First-principles data

GaAl₂P₂As (#119) by PBE -> E_f -0.50 eV atom⁻¹
MgCNi3 (Pm-3m), at 12 GPa by LDA -> calculated bandgap 0.00 eV [lab value: MgCNi3 (perovskite, Pm-3m) at ambient pressure: band gap 0 eV (a metal, no gap)]
cassiterite (stannic oxide), +0.5% uniaxial strain along [001] by PBEsol -> lowest optical-branch frequency at the BZ center (negative for an imaginary mode) 104.3 cm⁻¹, directionally averaged lattice thermal conductivity κL at 300 K 37.82 W/(m K), phonon thermal conductivity κph in the plane normal to c at 300 K 32.16 W/(m K), c-axis lattice thermal conductivity at 300 K 49.14 W/(m K), average lattice thermal conductivity of the isotopically pure crystal at 300 K 39.79 W/(m K) [lab value: unstrained SnO2 (P42/mnm): thermal conductivity 0.311 W/(cm K) (ceramic, 315 K, 98 wt% SnO2, bulk density 6.5 g/cm3); unstrained SnO2 (rutile, P42/mnm): thermal conductivity 55 W/(m K) (in the basal plane); unstrained SnO2 (tetragonal, P42/mnm): thermal conductivity 51.4 W/(m K) (single crystal, along c, 298 K, laser flash)]
Na₅Mg (#189) by PBEsol -> isotropic aggregate VP 3.766 km s⁻¹, vt (polycrystal) 1.977 km s⁻¹, θD from elastic constants 206.5 K
cadmium(II) telluride (CdTe), +2% biaxial strain in the (001) plane, other dimensions held by LAK -> lowest optical-branch frequency at the BZ center (negative for an imaginary mode) 119.6 cm⁻¹
AuCu3-type ScGa₃ by PBEsol -> density ρ 6.344 g cm⁻³, average distance from each atom to its closest neighbor 2.865 Å, unit-cell edge length a 4.052 Å, average distance from the Ga site to its 12 nearest neighbors 2.865 Å [lab value: a = 4.092 Å (cubic AuCu3-type, powder X-ray diffraction)]
Al₃SbAs₂ (#119) by LDA -> calculated minimum direct energy gap 1.152 eV
ordered W₀.₆Mo₀.₄ (#166) by SevenNet-l3i5 (machine-learned potential) -> E_f -0.02 eV atom⁻¹
fluorite cadmium(II) fluoride (#225) by PBEsol -> direction-averaged hole mass mh (harmonic mean) 2.744 mₑ, Hill shear modulus 31.70 GPa, Young's modulus (Voigt–Reuss–Hill average) 86.75 GPa, elastic stiffness coefficient c11 182.2 GPa, elastic stiffness coefficient c12 73.41 GPa [lab value: shear modulus 33 GPa, C11 186 GPa (fluorite, single crystal, 300 K, ultrasonic), C12 68 GPa (fluorite, single crystal, 300 K, ultrasonic)]
LuNi₂Ga₂ (#139) by PBEsol -> E_f -0.54 eV atom⁻¹
KYO2 (R-3m) by PBEsol -> density ρ 4.219 g cm⁻³, average distance from each atom to its closest neighbor 2.411 Å, unit-cell edge length a 3.437 Å, lattice parameter c 18.46 Å, average distance from the Y site to its 6 nearest neighbors 2.292 Å [lab value: a = 3.47, c = 18.6 Å (α-NaFeO2 type)]
BeZnS₂ (#186) by HSE06@PBE -> calculated bandgap 3.95 eV
Ge₂Si (#141) by HSE06 -> calculated bandgap 1.05 eV
YGaN₂ (#115) by AM05 -> E_f -0.79 eV atom⁻¹
HfMoC (R3m) by PET-OMAD-S (machine-learned potential) (remark: without LO-TO splitting) -> top zone-centre optical mode 697 cm⁻¹
VC2 (P6/mmm), on the lattice of VB2 by PBE -> lowest optical-branch frequency at the BZ center (negative for an imaginary mode) -497.3 cm⁻¹